With PBE+U, we obtain for BaYCr3O7 (Cmm2) a formation energy of -2.54 eV per atom. With GFN1-xTB (tight binding), we obtain for Si2GeSn (P3m1) (-0.8% uniaxial strain along [11-20]) a volume of 24.8 Å³ per atom. With DFT-r2SCAN, we obtain for Hg4SSe2Te (P3m1) a formation energy of -0.21 eV per atom. Calculations on Ti3ZrSi3Ge (Pm) with DFT-PBE yield a density of states within about 0.2 eV of the Fermi level of 0.315 states/eV per atom. With PET-OMat-S (machine-learned potential), we obtain for barium yttrium tantalate (Fm-3m) (+2% uniaxial strain along [110], other dimensions held) an energy relative to the unstrained cell of 4.443 meV/atom and a uniaxial stress, positive in tension of 4.503 GPa. With PBEsol+SOC, we obtain for a two-dimensional (2D) nanosheet of NbHfTe4 a density of states within about 0.2 eV of the Fermi level of 0.570 states/eV per atom. Calculations on BiLiCl6 (R-3) (+1% uniaxial strain along [0001]) with DFT-PBEsol yield a mean transverse strain of -0.391 %. With PET-OMat-S (machine-learned potential), we obtain for TiSiC2 (R3m) a formation energy of -0.07 eV per atom. Calculations on Al6TaTi (C2/m) (+1% biaxial strain in the (001) plane) with PET-OMat-S (machine-learned potential) yield an energy relative to the unstrained cell of 2.134 meV/atom and a mean in-plane stress, positive in tension of 2.168 GPa. With DFT-PBE, we obtain for Au2Cs2I3Cl3 (Fmm2) (+2.4% uniaxial strain along [001]) an energy relative to the unstrained cell of 1.011 meV/atom and a uniaxial stress, positive in tension of 0.345 GPa. Calculations on Ni3CoFe4 (I4/mmm) with PET-OMat-S (machine-learned potential) yield a volume of 11.2 Å³ per atom. Calculations on Sn2PbSrO6 (I-42m) with DFT-PBE yield a lattice constant a of 5.756 Å, a lattice constant c of 8.379 Å, a density of 7.517 g/cm³, a mean distance to the nearest neighbour of 2.195 Å, a shortest distance from O to its first shell of neighbours of 2.084 Å and a longest distance from O to its first shell of neighbours of 2.095 Å. With r2SCAN+D3(BJ), we obtain for rock-salt aluminum antimonide a density of states within about 0.2 eV of the Fermi level of 0.526 states/eV per atom and a mean Fermi velocity of 8.847 10⁵ m/s. With PET-MAD-S 1.6 (machine-learned potential), we obtain for Ge2SiN4 (Cc) (-1.5% biaxial strain in the (100) plane) an energy relative to the unstrained cell of 6.796 meV/atom and a mean in-plane stress, positive in tension of -6.850 GPa. With DFT-r2SCAN, we obtain for Rh2Th (Fd-3m) a calculated band gap of 0.00 eV. Calculations on OsHfSi (P-62m) with PET-OMat-S (machine-learned potential) yield a formation energy of -0.85 eV per atom. With SevenNet-l3i5 (machine-learned potential), we obtain for cubic perovskite yttrium orthoaluminate (Pm-3m) (remark: without LO-TO splitting) a highest zone-center phonon of 726 cm⁻¹. Calculations on FePd (C2/m) with PET-OMat-S (machine-learned potential) yield a bulk modulus of 154 GPa. Calculations on Mg2Cd4S3Se3 (P-3m1) with MACE-MPA-0 (machine-learned potential) yield an elastic constant C44 of 25.96 GPa, a Poisson's ratio (Hill average) of 0.308, a longitudinal speed of sound in a polycrystal of 4.309 km/s, a transverse speed of sound in a polycrystal of 2.271 km/s and an elastic Debye temperature of 272.9 K. Calculations on MgRu (P4/mmm) with DFT-PBEsol yield a lowest optical phonon at the zone centre (negative if imaginary) of 202.5 cm⁻¹. With DFT-PBE, we obtain for Sn8AgAu (C222) (+1.5% biaxial strain in the (001) plane, other dimensions held) (remark: doubtful) a density of states within about 0.2 eV of the Fermi level of 0.475 states/eV per atom. With MACE-MPA-0 (machine-learned potential), we obtain for Sr6SnGeO2 (Imm2) a volume of 26.6 Å³ per atom. Calculations on Zr3SnO8 (C2/m) with DFT-PBEsol yield a volume of 12.6 Å³ per atom. Calculations on EuAuAs2 (Cmce) with PBE+U yield a lattice constant a of 6.080 Å, a lattice constant b of 5.985 Å and a lattice constant c of 20.33 Å. With DFT-r2SCAN, we obtain for rock-salt YS (Fm-3m) a density of states within about 0.2 eV of the Fermi level of 0.445 states/eV per atom, a mean Fermi velocity of 8.948 10⁵ m/s, a shear modulus (Hill average) of 47.74 GPa, a Young's modulus (Hill average) of 123.6 GPa, an elastic constant C11 of 241.0 GPa and an elastic constant C12 of 29.54 GPa. When it is measured, the shear modulus is 48.88 GPa (single crystal, isotropic average of ultrasonic single-crystal elastic constants), the Young's modulus is 125.5 GPa (single crystal, isotropic average of ultrasonic single-crystal elastic constants), the C11 is 250 GPa and the C12 is 20 GPa. With DFT-r2SCAN, we obtain for cadmium(II) oxide (P42/mnm) (remark: doubtful: the gap is so narrow that the bands may be crossed or inverted) a calculated smallest direct gap of 0.135 eV. In experiments on CdO (cubic, Fm-3m), the smallest direct gap is 2.27 eV. With DFT-PBEsol, we obtain for Pb6SSe2Te3 (C2/m) (+3.6% biaxial strain in the (001) plane, other dimensions held) (remark: doubtful) a hole mass (harmonic mean over directions) of 0.140 m_e. Calculations on Al2NbTi (Fm-3m) with DFT-PBEsol yield a density of 5.027 g/cm³, a mean distance to the nearest neighbour of 2.754 Å, a lattice constant a of 6.361 Å and a mean distance from the Al site to its 8 nearest neighbours of 2.754 Å. With DFT (LDA), we obtain for PbGe5 (I-4m2) a formation energy of 0.11 eV per atom. With DFT-PBE, we obtain for CaMgNH (I41md) (+0.75% biaxial strain in the (100) plane) an energy relative to the unstrained cell of 0.668 meV/atom and a mean in-plane stress, positive in tension of 1.041 GPa. Calculations on Mg4CuS5 (I4/mmm) with SevenNet-0 (machine-learned potential) yield a shear modulus (Hill average) of 33.36 GPa, a Young's modulus (Hill average) of 86.22 GPa, an elastic constant C11 of 115.9 GPa, an elastic constant C12 of 41.55 GPa, an elastic constant C13 of 48.79 GPa and an elastic constant C33 of 113.0 GPa. Calculations on hcp niobium metal with DFT (LDA) yield a volume of 17.6 Å³ per atom. When Nb (Im-3m) is measured, the volume is 18.07 Å³/atom (diffraction).